First-principles data

| Formula | Space group | Case | Functional | Remark | Theoretical direct band gap [eV] | measured |
|---|---|---|---|---|---|---|
| HfO₂ | P4₂/nmc | -1.5% (110) biaxial strain | GW (G0W0@LDA) | - | 6.461 | unstrained HfO2 (phase not stated): smallest direct gap 5.9 eV |
| Ba₄AlGa₃Si₄H₄ | P3m1 | - | DFT (PBE) | - | 1.018 | - |
| Zn₄HfSnO₈ | P2/m | - | PBE0@PBE | - | 4.181 | - |
| Hf₈O₁₃ | R3̄ | +1.6% (101̄0) biaxial strain, out-of-plane dimension fixed | LAK | - | 1.065 | - |
| hexagonal diamond Si | P6₃/mmc | - | DFT-LDA | - | 0.973 | Si (phase not stated): smallest direct gap 3.4 eV (4.2 K, at Γ point) |
| ordered Sn₀.₀₆₂₅Si₀.₄₃₇₅Ge₀.₅ | P4̄m2 | 6 GPa | GFN1-xTB (tight binding) | doubtful: the gap is so narrow that the bands may be crossed or inverted | 0.134 | - |
| Rb5AgSe3 | P-62m | - | DFT (PBE) | - | 0.958 | - |
| In5AlSb2As4 | Pmm2 | - | HSE06 hybrid DFT | - | 0.504 | - |
| matlockite (PbFCl) | - | - | LAK | - | 4.035 | band gap 5.2 eV (single crystal, reflection spectroscopy) |
| AgTlSe | Pnma | - | r2SCAN meta-GGA | - | 0.921 | - |
| Zn₃S₂Se | P3m1 | +1.2% (0001) biaxial strain | PBEsol+D3 | - | 1.286 | - |
| ScAuSn | F4̄3m | with the lattice vectors of LuAuSn | HSE06 hybrid DFT | - | 1.477 | - |
| Cd2Zn3Se4Te | Imm2 | -3% biaxial strain in the (001) plane | HSEsol | - | 1.185 | - |
| GaAlN2 | Pm | -1.2% biaxial strain in the (010) plane | HSE06@PBE | - | 4.395 | - |
| GaN | - | 12 GPa | WC | - | 2.248 | GaN (P63mc) at ambient pressure: band gap 3.39 eV (bulk) |
| K2TaNbO6 | Pm | - | HSE03 | - | 3.395 | - |